DFT results

CdGa2S4 (space group I-4), on the lattice of CoGa2S4; r²SCAN (remark: without LO-TO splitting); top zone-centre optical mode: 402 cm^-1 [observed: unstrained CdGa2S4 (I-4): highest zone-centre phonon = 363 cm⁻¹ (single crystal, room-temperature Raman)]
Ir<sub>5</sub>Sr (space group P6/mmm); PET-OMat-S (machine-learned potential) (remark: without LO-TO splitting); top zone-centre optical mode: 171 cm^-1
ZnCuYLa (space group F-43m); GGA-PBEsol (remark: without LO-TO splitting); top zone-centre optical mode: 135 cm^-1
scheelite-type scandium orthovanadate (space group I4<sub>1</sub>/a); r²SCAN (remark: without LO-TO splitting); top zone-centre optical mode: 837 cm^-1 [observed: highest zone-centre phonon = 826.1 cm⁻¹ (powder, Raman)]